AlN in R3m
functional: GGA-PBEsol
computed bandgap energy: 3.71 eV
observed: AlN (wurtzite, P63mc): band gap 6.2 eV (300 K, direct)

BiInSb2Te6 in #44
functional: MS-B86bl
computed bandgap energy: 0.00 eV

KBaHf2O6 in #225
functional: HSE
computed bandgap energy: 0.00 eV

Hf2PtS6 in P-3m1, +2% uniaxial strain along [11-20], other dimensions held
functional: r2SCAN+D3(BJ)
computed bandgap energy: 1.04 eV

2H-molybdenum(IV) telluride, uniaxially strained by -0.5% along [1-100]
functional: TASK
computed bandgap energy: 1.09 eV
observed: unstrained MoTe2 (2H, P63/mmc): band gap 1.0 eV

Cs4CuAg3Po4 in #121
functional: GGA-PBEsol
computed bandgap energy: 0.22 eV

Cu2GeSTe2 in #44, uniaxial ε_[001] = +3%, ε_⊥ = 0
functional: HSE
computed bandgap energy: 0.00 eV

Ir3Si2 in #12
functional: r2SCAN+SOC
computed bandgap energy: 0.00 eV

Ti2HgCl4 in C2/m, at 0.5 GPa
functional: LDA
computed bandgap energy: 0.19 eV

ZnP2 in Pna21
functional: HSE
computed bandgap energy: 2.20 eV
observed: ZnP2 (P41212): band gap 2.18 eV (single crystal, 293 K)

Li2MgI4 in #65
functional: HISS+SOC
computed bandgap energy: 4.41 eV

MgAuZn2Se4 in #121, biaxially strained by +2.4% in the (001) plane
functional: HSE
computed bandgap energy: 0.00 eV

LuNbO4 in P2/c
functional: TPSS
computed bandgap energy: 3.51 eV

KCO2H in #63
functional: GGA-PBEsol
computed bandgap energy: 4.19 eV

CaHgO2 in #194
functional: r2SCAN+D3(BJ)-ATM
computed bandgap energy: 2.84 eV

SrCu2Se2 in I4/mmm
functional: HSE
computed bandgap energy: 1.73 eV